DFT results

[DFT (r2SCAN)] Ti2IrPdCu2Al2 in P-4m2, #115: mean Bader charge (Ti) = 1.47 e, mean Bader charge (Ir) = -2.84 e, mean Bader charge (Pd) = -2.04 e, mean Bader charge (Cu) = -0.67 e, mean Bader charge (Al) = 1.64 e
[DFT (r2SCAN)] CaZr2N3 in Immm: plasma frequency = 3.01 eV, rms Fermi velocity = 2.99 ×10⁵ m/s, resistivity times mean free path = 22.0 ×10⁻¹⁶ Ω m², lowest plasma frequency = 2.35 eV, highest plasma frequency = 3.56 eV, resistivity times mean free path along best axis = 15.2 ×10⁻¹⁶ Ω m²
[DFT (r2SCAN)] TiS in P6_3/mmc, #194: quadrupole coupling size (S) = 4.27 MHz, highest NQR line (S) = 2.13 MHz
[hybrid DFT (HSE06)] Ba3MgSn3 in C2/m: computed band gap = 0.00 eV
[DFT (r2SCAN)] HfPtAl2 in Cmcm, #63: unscreened plasma energy of free electrons = 4.16 eV, least unscreened plasma energy over polarisations = 3.90 eV, lowest plasmon = 18.44 eV, plasmonic quality −ε1/ε2 at 633 nm = 0.00, sunlight absorbed by an opaque piece = 44 %, daylight through a 10 nm film = 21 %
[r²SCAN+rVV10 shifted to the HSE06 gap] YMgInCl6 in P-31c, #163: refractive index at long wavelengths = 1.80, electronic permittivity = 3.25, refractive index at 589 nm = 1.85, birefringence at long wavelengths = 0.001, birefringence at 589 nm = 0.003, Abbe number = 24
[DFT (r2SCAN)] BeO in Pm-3n, #223: field gradient Vzz (Be) = -0.26 ×10²¹ V/m², field gradient's asymmetry (Be) = 0.00, quadrupole coupling size (Be) = 0.339 MHz, highest NQR line (Be) = 0.169 MHz, field gradient Vzz (O) = -1.98 ×10²¹ V/m², field gradient's asymmetry (O) = 0.00; vs experimental value: BeO (P63mc): quadrupole coupling 0.0394 MHz (for Be, for ⁹Be, by nuclear magnetic resonance, on a single crystal)
[DFT (r2SCAN)] Hf4PS5 in C2/m, #12: mean Bader basin volume (Hf) = 12.7 Å³, mean Bader basin volume (P) = 21.9 Å³, mean Bader basin volume (S) = 26.4 Å³
[r²SCAN+U+rVV10] Rb2MnCl5 in I4mm: magnetisation = 0.20 T
[DFT (r2SCAN)] Sr5Au2O8 in I4/mmm: electron density of states mass = 0.73 m_e, effective density of conduction states at 300 K = 1.6e+19 per cm³, distance to the next conduction band = 1.20 eV, hole mass = 1.7 m_e, hole density of states mass = 1.8 m_e, effective density of valence states at 300 K = 5.9e+19 per cm³
[DFT (r2SCAN)] Y2GaP in Cmcm, #63: reflectance (450 nm) = 39 %, reflectance (550 nm) = 40 %, reflectance (633 nm) = 39 %, reflectance (650 nm) = 38 %
[r²SCAN+rVV10] In7SnBi5 in Cm, #8: states at Fermi level with spin-orbit coupling = 0.45 per eV per atom